DFT results

r2SCAN+rVV10 run on BaZr4S8 (R-3m) finished: shear modulus G = 27.2 GPa, Young's modulus = 67.3 GPa, lateral contraction ratio ν = 0.24, ρ_calc = 3.64 g/cm^3, K = 39.6 GPa, A_U = 1.7
r2SCAN+U run on Mg₁₄NiCrO₁₆ (Pmmm) finished: shear modulus G = 124 GPa, Young's modulus = 299 GPa, lateral contraction ratio ν = 0.20, ρ_calc = 3.92 g/cm^3, K = 168 GPa, A_U = 0.18
DFT-r2SCAN run on YbPtAl (Pnma) finished: shear modulus G = 36.8 GPa, Young's modulus = 98.8 GPa, lateral contraction ratio ν = 0.34, ρ_calc = 11.3 g/cm^3, K = 105 GPa, A_U = 0.52
DFT-r2SCAN run on MgCo2P2 (I4/mmm) finished: shear modulus G = 77.3 GPa, Young's modulus = 199 GPa, lateral contraction ratio ν = 0.29, ρ_calc = 5.34 g/cm^3, K = 154 GPa, A_U = 0.19
DFT-r2SCAN run on Tb₃FeB₇ (Cmcm) finished: shear modulus G = 144 GPa, Young's modulus = 336 GPa, lateral contraction ratio ν = 0.17, ρ_calc = 8.02 g/cm^3, K = 169 GPa, A_U = 0.05
DFT-r2SCAN run on Y₅Sc (Cm) finished: shear modulus G = 28.6 GPa, Young's modulus = 70.0 GPa, lateral contraction ratio ν = 0.23, ρ_calc = 4.20 g/cm^3, K = 42.5 GPa, A_U = 0.06
DFT-r2SCAN run on lithium tantalate (R3m) finished: shear modulus G = 55.2 GPa, Young's modulus = 150 GPa, lateral contraction ratio ν = 0.35, ρ_calc = 6.38 g/cm^3, K = 170 GPa, A_U = 0.86 [experiment: LiTaO3 (3m, R3c): density = 7.45 g/cm³ (single crystal); LiTaO3 (R3c): Young's modulus = 200 GPa (approximate value), bulk modulus = 125.9 GPa (single crystal, 298 K, constant E, Reuss value from measured single-crystal elastic constants); LiTaO3 (trigonal, R3c): shear modulus = 92.02 GPa (298 K, Hill average of measured adiabatic single-crystal elastic constants), Poisson's ratio = 0.207 (298 K, Hill average of measured adiabatic single-crystal elastic constants)]
DFT-r2SCAN run on chromium tetraphosphide (C2/m) finished: shear modulus G = 78.6 GPa, Young's modulus = 187 GPa, lateral contraction ratio ν = 0.19, ρ_calc = 3.61 g/cm^3, K = 95.0 GPa, A_U = 1.5 [experiment: CrP4 (C2/c): bulk modulus = 132.3 GPa (powder, X-ray diffraction in a diamond anvil cell)]
DFT-r2SCAN run on Ba₂Pd₂Zn (Immm) finished: shear modulus G = 13.5 GPa, Young's modulus = 36.3 GPa, lateral contraction ratio ν = 0.35, ρ_calc = 6.88 g/cm^3, K = 36.8 GPa, A_U = 0.95
DFT-r2SCAN run on IrAg₂Zn₈ (Immm) finished: shear modulus G = 32.1 GPa, Young's modulus = 87.8 GPa, lateral contraction ratio ν = 0.37, ρ_calc = 9.45 g/cm^3, K = 109 GPa, A_U = 1.8
DFT-r2SCAN run on Y₂ZrO₅ (Pnma) finished: shear modulus G = 104 GPa, Young's modulus = 263 GPa, lateral contraction ratio ν = 0.26, ρ_calc = 6.15 g/cm^3, K = 185 GPa, A_U = 0.08
DFT-r2SCAN run on Y3Co7Cu2 (R-3m) finished: shear modulus G = 26.9 GPa, Young's modulus = 75.2 GPa, lateral contraction ratio ν = 0.40, ρ_calc = 7.53 g/cm^3, K = 120 GPa, A_U = 4.2